Formula; Space group; System; Method; Remark; Result; measured
rhombohedral Ba₃FeO₄; R3̄c, rhombohedral; gallium-on-iron substitution, on 1 of 4 sublattice sites; HSE06; -; "calculated largest energy gap near the Fermi level 2.245 eV; calculated HOMO-LUMO gap 0.000 eV; maximum site-projected spin moment 3.512 μ_B"; -
open-framework Si (Si24); Cmcm; Na substituting for Si (site 2 of 3), 1 in 36; HSE06; -; "calculated largest energy gap near the Fermi level 0.426 eV; calculated HOMO-LUMO gap 0.426 eV; total magnetization of the cell 1 μ_B; maximum site-projected spin moment 0.244 μ_B"; undoped Si (Si24, orthorhombic, Cmcm): band gap 1.3 eV (direct, approximate value)
cubic K₂HfPoO₆; Fm3̄m, cubic; -; optB88-vdW; -; "calculated largest energy gap near the Fermi level 2.660 eV; calculated HOMO-LUMO gap 0.410 eV"; -
beta′-MoO₃; P2₁/c, monoclinic; selenium-on-molybdenum substitution (site 2 of 2), on 1 of 8 sublattice sites; r2SCAN; -; "calculated largest energy gap near the Fermi level 2.282 eV; calculated HOMO-LUMO gap 2.282 eV"; undoped MoO3 (α, orthorhombic): band gap 3.0 eV (bulk, approximate value)
triclinic MgPb₃Sn₂Te₆; P1̄, triclinic; neutral tin-on-tellurium antisite (next to 2 Mg, 3 Pb and 1 Sn), calculated in a cell of 36 atoms; r2SCAN; -; "calculated largest energy gap near the Fermi level 0.606 eV; calculated HOMO-LUMO gap 0.000 eV"; -
Al4P3As; P-4m2; -; HISS; -; "calculated largest energy gap near the Fermi level 2.372 eV; calculated HOMO-LUMO gap 2.372 eV"; -
rhombohedral ScZn₃AlO₆; R3m, rhombohedral; -; HISS; -; "calculated largest energy gap near the Fermi level 4.841 eV; calculated HOMO-LUMO gap 4.841 eV"; -
tetragonal Rb₃PtH₅; P4/mbm, tetragonal; -; r²SCAN+D3(BJ)-ATM; -; "calculated largest energy gap near the Fermi level 3.026 eV; calculated HOMO-LUMO gap 3.026 eV"; -
rhombohedral In₂PAs; R3m, rhombohedral; -; r2SCAN; -; "calculated largest energy gap near the Fermi level 0.450 eV; calculated HOMO-LUMO gap 0.450 eV"; -
tetragonal CaWO₄; I4₁/amd, tetragonal; tantalum-on-tungsten substitution, on 1 of 6 sublattice sites; HSE06; -; "calculated largest energy gap near the Fermi level 5.035 eV; calculated HOMO-LUMO gap 0.751 eV; total magnetization of the cell 1 μ_B; maximum site-projected spin moment 0.253 μ_B"; -
Y3InO6; R-3; Zn substituting for In (site 2 of 2), 1 in 4; HSE06; -; "calculated largest energy gap near the Fermi level 4.535 eV; calculated HOMO-LUMO gap 0.522 eV; total magnetization of the cell 1 μ_B; maximum site-projected spin moment 0.126 μ_B"; Y1.5In0.5O3 (alloy, Ia-3): band gap 4.7 eV (film, UV-vis transmission)
SrSiO3; P-1; Na substituting for Sr (site 3 of 3), 1 in 6; DD-r²SCANH; -; "calculated largest energy gap near the Fermi level 5.692 eV; calculated HOMO-LUMO gap 2.215 eV; total magnetization of the cell 1 μ_B; maximum site-projected spin moment 0.630 μ_B"; -
RbCl3; R-3m; -; DD-r²SCANH; -; "calculated largest energy gap near the Fermi level 6.248 eV; calculated HOMO-LUMO gap 6.248 eV"; -
rhombohedral Na₄RuH₆; R3̄c, rhombohedral; -; SCAN; -; "calculated largest energy gap near the Fermi level 2.521 eV; calculated HOMO-LUMO gap 2.521 eV"; -
monoclinic MgZn₃O₄; P2₁/m, monoclinic; neutral zinc monovacancy (site 1 of 3), calculated in a cell of 32 atoms; M06-SX; -; "calculated largest energy gap near the Fermi level 2.967 eV; calculated HOMO-LUMO gap 0.000 eV; total magnetization of the cell 2 μ_B; maximum site-projected spin moment 0.323 μ_B"; MgZn3O4 (alloy, P63mc): band gap 3.83 eV (film, optical absorption)
orthorhombic Ga₆AlAsSb₆; Imm2, orthorhombic; tellurium-on-antimony substitution (site 3 of 3), on 1 of 12 sublattice sites; HSE06; -; "calculated largest energy gap near the Fermi level 0.563 eV; calculated HOMO-LUMO gap 0.000 eV"; -
tetragonal Mg₂HgZnTe₄; P4̄m2, tetragonal; indium-on-zinc substitution, on 1 of 4 sublattice sites; MS-PBEl; -; "calculated largest energy gap near the Fermi level 0.917 eV; calculated HOMO-LUMO gap 0.000 eV"; -
fergusonite LuTaO₄; C2/c, monoclinic; bismuth-on-lutetium substitution, on 1 of 4 sublattice sites; PBEsol; -; "calculated largest energy gap near the Fermi level 3.429 eV; calculated HOMO-LUMO gap 3.429 eV"; -
MgAl₂O₄ spinel; Fd3̄m, cubic; tin-on-magnesium substitution, on 1 of 8 sublattice sites; HSE06; -; "calculated largest energy gap near the Fermi level 3.812 eV; calculated HOMO-LUMO gap 3.382 eV"; -
rhombohedral InGa₃BP₅; R3m, rhombohedral; aluminum-on-indium substitution, on 1 of 7 sublattice sites; HSEsol; -; "calculated largest energy gap near the Fermi level 1.026 eV; calculated HOMO-LUMO gap 1.026 eV"; -
trigonal ZrSn₂O₆; P3̄1m, trigonal; neutral oxygen monovacancy, calculated in a cell of 27 atoms; HSE06; -; "calculated largest energy gap near the Fermi level 2.941 eV; calculated HOMO-LUMO gap 2.941 eV"; -
monoclinic InAl₇P₆As₂; Cm, monoclinic; neutral indium-on-aluminum antisite (site 2 of 7), calculated in a cell of 32 atoms; HSE06; -; "calculated largest energy gap near the Fermi level 2.117 eV; calculated HOMO-LUMO gap 2.117 eV"; -
orthorhombic SrV₃O₇; Pmmn, orthorhombic; phosphorus-on-oxygen substitution (2-fold site), on 1 of 28 sublattice sites; DD-r²SCANH; -; "calculated largest energy gap near the Fermi level 3.524 eV; calculated HOMO-LUMO gap 3.524 eV; total magnetization of the cell 11 μ_B; maximum site-projected spin moment 1.043 μ_B"; -
monoclinic Sc₃InAl₂N₆; Pm, monoclinic; magnesium-on-scandium substitution (site 2 of 3), on 1 of 12 sublattice sites; PBEsol; -; "calculated largest energy gap near the Fermi level 1.264 eV; calculated HOMO-LUMO gap 0.000 eV"; -
tetragonal Ag₃Hg₂In₃Te₈; P4̄, tetragonal; -; M06-2X; -; "calculated largest energy gap near the Fermi level 3.024 eV; calculated HOMO-LUMO gap 3.024 eV"; -
cotunnite HfO₂; -; strontium-on-hafnium substitution, on 1 of 16 sublattice sites; HSE06; doubtful: the moment doesn't fit the electron count, so bands are partly filled on this k-mesh; "calculated largest energy gap near the Fermi level 3.189 eV; calculated HOMO-LUMO gap 0.000 eV; total magnetization of the cell 1 μ_B; maximum site-projected spin moment 0.489 μ_B"; undoped HfO2 (phase not stated): band gap 5.5 eV
MgHfN2; I41/amd; -; HSE06; -; "calculated largest energy gap near the Fermi level 1.804 eV; calculated HOMO-LUMO gap 1.804 eV"; -
tetragonal Zn₄S₃Te; P4̄m2, tetragonal; -; PBEsol; -; "calculated largest energy gap near the Fermi level 1.069 eV; calculated HOMO-LUMO gap 1.069 eV"; -
In3Ga5Sb8; P3m1; -; HISS; -; "calculated largest energy gap near the Fermi level 0.383 eV; calculated HOMO-LUMO gap 0.383 eV"; -
tetragonal Sr₃AlO₄H; I4/mcm, tetragonal; sulfur-on-oxygen substitution, on 1 of 16 sublattice sites; optB88-vdW; -; "calculated largest energy gap near the Fermi level 4.065 eV; calculated HOMO-LUMO gap 4.065 eV"; -
trigonal W₃Se₂Te₄; P3m1, trigonal; -; vdW-DF3-opt2; -; "calculated largest energy gap near the Fermi level 0.392 eV; calculated HOMO-LUMO gap 0.392 eV"; -
Cd3ZnSe2Te2; Pmm2; neutral Cd-on-Zn antisite, 32-atom cell; LDA; -; "calculated largest energy gap near the Fermi level 0.242 eV; calculated HOMO-LUMO gap 0.242 eV"; -